First-principles data

| Crystal | Symmetry | Case | Functional | Remark | Result | experiment |
|---|---|---|---|---|---|---|
| tetragonal NbCu | #123 | at the lattice parameters of NbPt | vdW-DF3-opt2 | - | density of states within about 0.2 eV of the Fermi level 0.968 states/eV per atom; mean Fermi velocity 4.809 10⁵ m/s | - |
| tetragonal Ba₂Cu₂CoO₂S₂ | #139 | - | LDA | - | density of states within about 0.2 eV of the Fermi level 0.428 states/eV per atom; spin polarisation near the Fermi level -53.55 %; largest spin moment on one atom 1.652 μB | ordered moment 4.45 μB (for Co, powder neutron diffraction) |
| tetragonal MoCu₄Al₃ | #123 | - | PBEsol+SOC | - | density of states within about 0.2 eV of the Fermi level 0.550 states/eV per atom | - |
| tetragonal BaCuGaSn₂ | #107 | - | r2SCAN+SOC | - | density of states within about 0.2 eV of the Fermi level 0.320 states/eV per atom | - |
| monoclinic Pt₂CoNi | #12 | - | r²SCAN | - | density of states within about 0.2 eV of the Fermi level 0.640 states/eV per atom; mean Fermi velocity 4.115 10⁵ m/s; spin polarisation near the Fermi level -48.17 %; largest spin moment on one atom 2.105 μB | - |
| cubic Mg₂NiAu | #225 | - | vdW-DF2 | - | density of states within about 0.2 eV of the Fermi level 0.445 states/eV per atom; mean Fermi velocity 7.964 10⁵ m/s | - |
| TiO | P-62m | +4.5% biaxial strain in the (0001) plane | GFN1-xTB (tight binding) | - | density of states within about 0.2 eV of the Fermi level 1.058 states/eV per atom; energy relative to the unstrained cell 42.49 meV/atom; mean in-plane stress, positive in tension 12.96 GPa | - |
| cubic NiSnSb | #216 | - | WC | - | density of states within about 0.2 eV of the Fermi level 0.638 states/eV per atom; mean Fermi velocity 6.531 10⁵ m/s | - |
| tetragonal Zr₄Zn₃In | #123 | at the lattice parameters of Zr₄Au₃In | GGA-PBEsol | - | density of states within about 0.2 eV of the Fermi level 0.878 states/eV per atom | - |
| tetragonal AgCuZn₂ | #119 | - | SCAN | - | density of states within about 0.2 eV of the Fermi level 0.224 states/eV per atom; mean Fermi velocity 12.64 10⁵ m/s | - |
| orthorhombic TaAu | #67 | - | HISS | - | density of states within about 0.2 eV of the Fermi level 0.542 states/eV per atom; mean Fermi velocity 6.256 10⁵ m/s | - |
| orthorhombic Ag₈CuNi | #65 | under biaxial strain of +3% in the (001) plane | HSE | doubtful | density of states within about 0.2 eV of the Fermi level 0.229 states/eV per atom; energy relative to the unstrained cell 7.289 meV/atom | - |
| cubic PdGa₂ | #225 | - | r²SCAN | - | density of states within about 0.2 eV of the Fermi level 0.349 states/eV per atom; mean Fermi velocity 11.65 10⁵ m/s | - |
| CoPdNi4 | F-43m | - | PBEsol+SOC | - | density of states within about 0.2 eV of the Fermi level 1.601 states/eV per atom; largest spin moment on one atom 1.974 μB; largest orbital moment on one atom, in size 0.121 μB | - |
| tetragonal Ba₂Sc₂P₂O | #139 | - | vdW-DF3-opt2 | - | density of states within about 0.2 eV of the Fermi level 0.660 states/eV per atom | - |
| tetragonal HfZrRh₆ | #123 | - | r²SCAN | - | density of states within about 0.2 eV of the Fermi level 0.783 states/eV per atom | - |